Calculated properties

At the r2SCANh+SOC level, CaCl₄CsRb in I4mm, No. 107 shows a calculated smallest direct gap of 6.429 eV.
At the Stillinger-Weber (force field) level, zinc-blende GaN in F-43m, No. 216 (uniaxial [111] strain of +2.25%) shows an energy relative to the unstrained cell of 5.564 meV/atom and a uniaxial stress, positive in tension of 6.954 GPa.
At the r2SCAN-L level, Ag3O in P-31m shows a calculated band gap of 0.0 eV.
According to EAM (force field), Cu₂FePd in P4mm, No. 99 (uniaxial [100] strain of +2%) has an energy relative to the unstrained cell of 0.397 meV/atom and a uniaxial stress, positive in tension of 0.447 GPa.
According to r2SCAN, Cr₂N₆Ti₃V in C2/m, No. 12 has a volume of 9 Å³ per atom.
According to GW (G0W0@r2SCAN), CdCu₂GeSe₃Te in Cm, No. 8 has a calculated smallest direct gap of 0.306 eV.
Experiment gives unstrained FeNi (P4/mmm) a volume of 11.49 Å³/atom (diffraction). At the PBEsol level, L10 FeNi in P4/mmm, No. 123 ((110) biaxial strain, ε = +1%) shows a volume of 11 Å³ per atom.
At the r2SCAN level, NiSi in Pmmn shows a longest distance from Ni to its first shell of neighbours of 2.648 Å.
According to PBEsol, LaAgO in P4/nmm has a bulk modulus of 67 GPa.
At the SevenNet-l3i5 (machine-learned potential) level, Cu₄ScTiZr₆ in I4mm, No. 107 ((001) biaxial strain, ε = +1.2%) (remark: without LO-TO splitting) shows a highest zone-center phonon frequency of 204 cm⁻¹.
At the r2SCAN level, Ag₂S₄SnZn in Pc, No. 7 shows a volume of 23 Å³ per atom.
At the HSE06 level, AsBi₂SSe in C2/m, No. 12 shows a calculated band gap of 0.7 eV.
According to evGW@r2SCAN, AuClINa in R3m, No. 160 has a calculated smallest direct gap of 5.914 eV.
According to PBEsol, InRu₂W in P4/mmm, No. 123 has a formation energy of 0.0 eV per atom.
At the PET-MAD-S 1.6 (machine-learned potential) level, Pb3SeTe2 in P-3m1 shows a volume of 33 Å³ per atom.
According to r2SCAN+D3(BJ), Ga2AlP2As in I-4m2 (-2.25% biaxial strain in the (001) plane, other dimensions held) has an energy relative to the unstrained cell of 14.08 meV/atom and a mean in-plane stress, positive in tension of -4.989 GPa.
According to HSE06, Sb₄V in C2/c, No. 15 (remark: doubtful: it relaxed to a cell whose proportions differ from the given one's by over 8%) has a net magnetic moment of 0.6 μB per atom.
According to PBEsol, CaZn2PBr3 in Pm has a lowest optical phonon at the zone centre (negative if imaginary) of 39.72 cm⁻¹, a mean electronic relative permittivity of 5.123 and a long-wavelength refractive index (mean over directions) of 2.264.
At the PBEsol level, CHfNZr in Pmma, No. 51 shows an elastic Debye temperature of 552.1 K.
According to HSE06, Br₄Li₂Mg in Cmmm, No. 65 (under +2.25% shear between [100] and [001]) has a calculated band gap of 5.8 eV.
At the PBEsol level, AlCTaZr in Cm, No. 8 shows a longitudinal speed of sound in a polycrystal of 6.138 km/s, a transverse speed of sound in a polycrystal of 3.677 km/s and an elastic Debye temperature of 487.0 K.
According to rVV10, F₂O₆P₂Ti in P-3m1, No. 164 ((0001) biaxial strain, ε = -0.75%) (remark: without LO-TO splitting) has a highest zone-center phonon frequency of 1123 cm⁻¹.
At the PBEsol level, HgS₂Zn in Pna2₁, No. 33 ((001) biaxial strain, ε = +2%) (remark: without LO-TO splitting) shows a highest zone-center phonon frequency of 314 cm⁻¹.
According to r2SCAN, CaCu4In in F-43m (-0.75% uniaxial strain along [001]) has a density of 7.341 g/cm³, a mean distance to the nearest neighbour of 2.665 Å, a shortest distance from Cu to its first shell of neighbours of 2.517 Å, a longest distance from Cu to its first shell of neighbours of 2.557 Å and a mean transverse strain of 0.253 %.